Calculations on orthorhombic ordered Ga0.5Al0.5As0.5P0.5 (space group Pmm2) (P = 1.5 GPa) with GW (G₀W₀@PBE) (remark: doubtful: the result may have an error that comes from the set-up or the analysis) yield a calculated min. direct gap of 2.057 eV. Calculations on monoclinic ordered In0.5Ga0.5ClBr (space group C2/m) with DFT-PBE yield a calculated min. direct gap of 1.930 eV. Calculations on cubic CsRbGeI6 (space group F-43m) (constrained to the CsRbSnI6 lattice) with DFT-PBEsol yield an average nearest-neighbor distance of 3.052 Å and an average of the 6 shortest interatomic distances from the Ge site of 2.761 Å. With SCC-DFTB (tight binding), we obtain for hcp Si (space group P63/mmc) (remark: doubtful: it includes the strain energy of another functional's geometry) a total-energy difference E − E_Pm-3m of 629.9 meV/atom. Measurements on AsI3 (R-3) find a highest zone-centre phonon of 216 cm⁻¹ (solid-state vibrational spectra). Calculations on hexagonal arsenic(III) iodide (space group P6_3) with rev-vdW-DF2 (remark: without LO-TO splitting) yield a highest phonon wavenumber at q = 0 (without LO–TO splitting) of 193 cm⁻¹. Calculations on trigonal CoPtNi (space group P3m1) with MACE-MPA-0 (machine-learned potential) yield an elastic stiffness constant C44 of 87.91 GPa, a Poisson's ratio (Voigt–Reuss–Hill average) of 0.301, a polycrystalline P-wave velocity of 5.109 km/s, a shear sound speed (polycrystalline) of 2.726 km/s and an elastic Debye temperature θD of 386.1 K. With MACE-MPA-0 (machine-learned potential), we obtain for rhombohedral Cu4SiP10 (space group R3m) a bulk modulus K of 76 GPa. Calculations on hexagonal TiReS2Te2 (space group P-6m2) with PBE+D3(BJ) yield a net magnetization of 0.10 μB/atom. With PBE+D3(BJ), we obtain for rhombohedral indium sulphide (space group R-3m) a frequency of the lowest Γ-point optical mode (negative values denote imaginary frequencies) of -81.20 cm⁻¹. Experiment gives NaS (R-3m) a volume of 26.23 Å³/atom (diffraction). Calculations on β-disodium disulfide (space group P6_3/mmc) with PET-MAD-S 1.6 (machine-learned potential) yield an average volume per atom of 21.9 Å3/atom. With DFT-PBE, we obtain for trigonal ordered CuIn0.5Al0.5Se2 (space group P-3m1) (+2.25% strain along [11-20], no Poisson relaxation) a hole effective mass (harmonic mean over directions) of 0.662 m_0, a strain-induced change in total energy of 2.218 meV/atom and an axial stress under uniaxial loading (tensile positive) of 1.337 GPa. With DFT-r2SCAN, we obtain for Ga2Cu (space group Fm-3m) a density of electronic states g(E) within roughly 0.2 eV on either side of the Fermi level of 0.290 states/eV per atom and an average Fermi velocity of 12.98 10⁵ m/s. With MACE-MPA-0 (machine-learned potential), we obtain for hexagonal manganese(II) selenide (space group P6_3/mmc) (+1.5% biaxial strain in (10-10), no Poisson relaxation) a frequency of the lowest Γ-point optical mode (negative values denote imaginary frequencies) of 103.3 cm⁻¹. Measurements on GeTe (R3m) find a shear modulus of 20 GPa (resonant ultrasound spectroscopy at room temperature), a Young's modulus of 50.9 GPa (resonant ultrasound spectroscopy at room temperature) and a Poisson's ratio of 0.27 (resonant ultrasound spectroscopy at room temperature). With PET-MAD-S 1.6 (machine-learned potential), we obtain for rock-salt germanium monotelluride a GH of 37.46 GPa, an isotropic Young's modulus in the Voigt–Reuss–Hill (VRH) scheme of 89.64 GPa, an elastic stiffness constant C11 of 147.1 GPa, an elastic stiffness constant C12 of 0.29 GPa, an elastic stiffness constant C44 of 23.03 GPa and a Poisson's ratio (Voigt–Reuss–Hill average) of 0.197. With SevenNet-0 (machine-learned potential), we obtain for cubic Li2NiIn (space group F-43m) (under biaxial strain of +1.2% in the (111) plane) an average volume per atom of 15.4 Å3/atom. With rev-vdW-DF2, we obtain for trigonal Sc2Ge2Te5 (space group P-3m1) (under biaxial strain of -0.8% in the (0001) plane) a strain-induced change in total energy of 1.035 meV/atom and a half-trace of the in-plane stress tensor (compression negative) of -0.689 GPa. With DFT-PBE, we obtain for orthorhombic Ta2NbCN2 (space group Imm2) (under biaxial strain of +2% in the (001) plane) a d_max from C to its first coordination shell of 2.228 Å and a strain along the (001) plane normal of -1.435 %. As measured, NbC (Fm-3m) has a volume of 11.16 Å³/atom (diffraction). With optB88-vdW, we obtain for rhombohedral niobium(IV) carbide (space group R3m) an average volume per atom of 13.2 Å3/atom. Calculations on GeSi13 (space group R3m) with GFN1-xTB (tight binding) yield a shear sound speed (polycrystalline) of 4.419 km/s and an elastic Debye temperature θD of 521.4 K. Experiment gives FeCr2S4 (Fd-3m) an ordered moment of 3.69 μB (for Fe, 4 K, neutron powder diffraction). Calculations on thiospinel iron thiochromite with DFT-PBEsol yield a density of electronic states g(E) within roughly 0.4 eV on either side of the Fermi level of 0.520 states/eV per atom, a spin polarization ratio near the Fermi energy of 77.91 % and a highest spin moment of any atom of 2.663 μB. Calculations on rhombohedral ScInO3 (space group R32) with DFT-r2SCAN yield an elastic stiffness constant C13 of 123.0 GPa, an elastic stiffness constant C33 of 249.0 GPa, an elastic stiffness constant C44 of 75.76 GPa, a Poisson's ratio (Voigt–Reuss–Hill average) of 0.319, a polycrystalline P-wave velocity of 7.104 km/s and a shear sound speed (polycrystalline) of 3.660 km/s. Measurements on unstrained InP (zincblende, F-43m) find an electron mass of 0.077 m_e (300 K). With PBE+D4, we obtain for zinc-blende InP (space group F-43m) (+1% biaxial strain in the (001) plane) an average electron effective mass of 0.05 m_0. With DFT-PBEsol, we obtain for Sc2PCl3 (space group P4/mmm) (+3% uniaxial strain along [110]) a ⟨ε⊥⟩ of -0.647 %. Calculations on hexagonal Ta2NbN3 (space group P-6) with DFT-PBE yield a lattice parameter along the a axis of 5.235 Å, a lattice constant c of 2.922 Å, a density of 11.90 g/cm3 and an average nearest-neighbor distance of 2.090 Å. With GLLB-SC, we obtain for orthorhombic PbSnSSe (space group Amm2) an average electron effective mass of 0.23 m_0. With DFT-r2SCAN, we obtain for trigonal MgZn2Se3 (space group P3m1) a hole effective mass (harmonic mean over directions) of 0.353 m_0, a GH of 24.30 GPa, an isotropic Young's modulus in the Voigt–Reuss–Hill (VRH) scheme of 64.11 GPa, an elastic stiffness constant C11 of 98.30 GPa and an elastic stiffness constant C12 of 41.87 GPa. With DFT-PBE, we obtain for monoclinic TaWCrAsP2 (space group Cm) a density of electronic states g(E) within roughly 0.4 eV on either side of the Fermi level of 0.570 states/eV per atom. With PET-OMAD-S (machine-learned potential), we obtain for InAlPAs (space group P3m1) (remark: without LO-TO splitting) a highest phonon wavenumber at q = 0 (without LO–TO splitting) of 378 cm⁻¹. With DFT (LDA), we obtain for alpha-germanium(IV) nitride (under biaxial strain of +0.5% in the (0001) plane) a calculated bandgap of 2.36 eV. Calculations on trigonal ordered Sc0.5Al0.5N (space group P3m1) with DFT-PBE yield a calculated min. direct gap of 3.165 eV. Calculations on rhombohedral SrGeS3 (space group R3m) with DFT-PBEsol (remark: doubtful: the gap is so narrow that the bands may be inverted) yield an average electron effective mass of 0.51 m_0. Calculations on trigonal ordered AlP0.5As0.5 (space group P3m1) (constrained to the Ga2PAs lattice) with WC+SOC yield a calculated min. direct gap of 1.705 eV.